DFT results

Task: estimate the HSE12s+SOC result for Cs2RbSbF6 (Fm-3m).
Answer: V/N 23.1 Å3/atom

Q: What does HISS give for MoTi3N4 (Pmmm)?
A: The DOS within ~0.2 eV of E_F is 0.368 states/eV per atom.

Task: estimate the DFT-PBEsol result for ordered Ti0.5Hf0.5 (P4/mmm).
Answer: V/N 18.9 Å3/atom

Task: estimate the mBEEF result for LuScAu2O6 (lutetium scandium gold oxide) (P2/m) (+4.5% biaxial strain in the (100) plane).
Answer: elastic strain energy 49.92 meV/atom and ⟨σ_∥⟩ (tension positive) 13.26 GPa

Q: What does DFT-r2SCAN give for CsSrH2F (P4/mmm) (at 0.5 GPa) (remark: without LO-TO splitting)?
A: The top zone-centre optical mode is 1086 1/cm.

Q: What does LAK give for aluminium arsenate (AlAsO4) (Cmmm)?
A: The electron effective mass m* is 0.33 m_e.

Q: What does DFT (LDA) give for the Ag-Au-Al compound AgAu2Al (Cm)?
A: The DOS within ~0.2 eV of E_F is 0.233 states/eV per atom and the mean Fermi speed is 9.411 10⁵ m/s.

Q: What does DFT-r2SCAN give for Mg4NbBiN6 (Cm)?
A: The Nb-site bond length averaged over the 4 nearest neighbours is 1.959 angstrom.

Q: What does DFT-r2SCAN give for the Rh-Sn compound RhSn2 (Fm-3m) (+2% biaxial strain in the (001) plane)?
A: The theoretical density is 8.678 g/cm3, the average nearest-neighbor distance is 2.766 angstrom, the shortest Sn–neighbor distance in the first coordination shell is 2.766 angstrom, the longest Sn–neighbour distance in the first coordination sphere is 2.766 angstrom and the relative change in the (001) interplanar spacing is -2.043 %.
In experiments on unstrained RhSn2 (CoGe2 type), the density is 9.39 g/cm³ (low-temperature form).

Q: What does DFT-HSE06 give for Al5P2AsBi2 (I-4m2) (on the lattice of Al5P2AsSb2)?
A: The theoretical E_g (direct) is 0.890 eV.

Q: What does DFT-r2SCAN give for Y3AgO6 (P2/m) (on the lattice of La3AgO6) (remark: doubtful)?
A: The mean high-frequency relative permittivity is 5.035 and the static refractive index n(0) averaged over directions is 2.244.

Q: What does DFT-HSE06 give for ordered Ga0.5In0.5N (Pmn2_1) (on the lattice of ScInN2)?
A: The theoretical band gap is 0.86 eV.
As measured, Ga0.5In0.5N (alloy, wurtzite, P63mc) has a band gap of 1.75 eV (film, 295 K, optical absorption).